Calculations on Sn2CSi2 [R3m] with r2SCAN meta-GGA yield an E_form of 0.66 eV per atom.

Calculations on SrSnHfZrO6 [#160] ((0001) in-plane biaxial strain of -1.5%, no out-of-plane cell relaxation) with GGA-PBE yield a strain energy of 7.632 meV/atom and an avg. in-plane stress (+ = tension) of -5.377 GPa.

Calculations on CdHgSSe [P3m1] (-3% biaxial strain in the (0001) plane) with r2SCAN meta-GGA yield a strain energy of 14.31 meV/atom and an avg. in-plane stress (+ = tension) of -2.708 GPa.

With PBE+U, we obtain for Ca4Fe7Ni2O17 [P1] a largest local magnetic moment (spin contribution) of 4.240 μB.

Calculations on In2GaAlSe6 [R3] (+0.75% uniaxial strain along [0001]) with GGA-PBE (remark: doubtful) yield an electronic density of states near the Fermi level (within about 0.2 eV) of 0.014 states/eV per atom.

Calculations on NbVN2 [P3m1] (+1% biaxial strain in the (0001) plane) with WC yield an electronic density of states near the Fermi level (within about 0.2 eV) of 0.412 states/eV per atom.

With AM05, we obtain for CoNi3SiGe3 [#6] an E_form of -0.39 eV per atom.

With GGA-PBE, we obtain for In4AsN3 [#215] (+0.75% strain applied along the [001] axis) a strain energy of 0.176 meV/atom and a uniaxial stress (tension positive) of 0.476 GPa.

Calculations on Ba2NbSnO6 [#123] (+1.5% (001) biaxial strain) with GGA-PBE yield an atomic volume of 15.3 Å^3/atom.

With GGA-PBE, we obtain for Li4AgF5 [C2/m] (+1.5% biaxial strain in the (001) plane, other dimensions held) a strain energy of 1.962 meV/atom and an avg. in-plane stress (+ = tension) of 1.885 GPa.

Calculations on a two-dimensional structure of CrTaTe4 with r2SCAN meta-GGA yield a net spin moment of 0.47 μB/atom.

With PBEsol+D3(BJ), we obtain for BiSbS3 [#8] a computed minimum vertical band gap of 0.535 eV.

Calculations on orthorhombic tridymite (SiO2) [C2221] with PET-OMAD-S (machine-learned potential) yield a min. optical phonon freq. at Γ (imag. as negative) of 43.23 cm⁻¹.

With GFN1-xTB (tight binding), we obtain for HfTi3O8 [#6] (+2% (001) biaxial strain) (remark: doubtful: it relaxed to a cell whose proportions differ from the given one's by over 8%) a harmonic mean of the directional hole effective masses of 1.366 mₑ, a strain energy of 1.987 meV/atom and an avg. in-plane stress (+ = tension) of 1.024 GPa.

With HSE03, we obtain for a sheet of WTe2 an ionization potential of 4.93 eV.

Calculations on AuAgTe4 [#13] (uniaxial strain ∥ [010]: +1.5%, transverse dimensions constant) with PET-OMAD-S+D3(BJ) (machine-learned potential) (remark: doubtful: it relaxed to a cell whose proportions differ from the given one's by over 8%) yield a strain energy of 1.929 meV/atom and a uniaxial stress (tension positive) of 1.683 GPa.

With PBE+SOC, we obtain for a two-dimensional structure of MoSe2 an ionization potential of 5.20 eV.

With r2SCAN meta-GGA, we obtain for Nb2AsP [#7] an electronic density of states near the Fermi level (within about 0.4 eV) of 0.237 states/eV per atom and a total-energy difference E − E(ordered Cc) of 12.79 meV/atom.

With SevenNet-l3i5 (machine-learned potential), we obtain for zinc-blende SiGe [F-43m] an atomic volume of 21.9 Å^3/atom.

With vdW-DF-C09, we obtain for CrTaO4 [#109] a computed E_g of 0.86 eV. As measured, CrTaO4 (alloy, P42/mnm) has a band gap of 2.82 eV (UV-vis diffuse reflectance).

Calculations on hexagonal ReB2 with PW91 yield an electronic density of states near the Fermi level (within about 0.2 eV) of 0.212 states/eV per atom.

Calculations on GaAl [#12] with GGA-PBEsol yield a mean Fermi speed of 12.93 10⁵ m/s.

Calculations on NbMo3 [#65] (-2% strain applied along the [010] axis) with GGA-PBEsol yield an atomic volume of 15.7 Å^3/atom.

With PW91+SOC, we obtain for θ-TaN [P-6m2] a computed E_g of 0.00 eV. When TaN (ε, hexagonal B35) is measured, the band gap is 0 eV (a metal, no gap).

With MACE-MPA-0 (machine-learned potential), we obtain for Zn5S4Se [#160] a min. optical phonon freq. at Γ (imag. as negative) of 42.79 cm⁻¹.

With LAK, we obtain for Ta2Be [#140] (remark: doubtful: it includes the strain energy of another functional's geometry) an E_form of -0.20 eV per atom.

With GGA-PBE, we obtain for wurtzite MgTe a harmonic mean of the directional hole effective masses of 0.456 mₑ.

Calculations on Al2Mo [#164] with PET-OMAD-S (machine-learned potential) yield a min. optical phonon freq. at Γ (imag. as negative) of 176.4 cm⁻¹.

With r2SCAN meta-GGA, we obtain for LaFeSi [P4/nmm] (+0.5% uniaxial strain along [110]) an electronic density of states near the Fermi level (within about 0.2 eV) of 0.907 states/eV per atom, a strain energy of 0.290 meV/atom and a uniaxial stress (tension positive) of 0.944 GPa.

With r2SCAN meta-GGA, we obtain for GeTiN2 [#166] an atomic volume of 10.9 Å^3/atom.

With MACE-MPA-0+D3(BJ) (machine-learned potential), we obtain for Mo4S4SeTe3 [#156] an atomic volume of 20.2 Å^3/atom.

With WC, we obtain for half-Heusler MgCuSb ((001) in-plane biaxial strain of +1.5%, no out-of-plane cell relaxation) a computed E_g of 0.00 eV.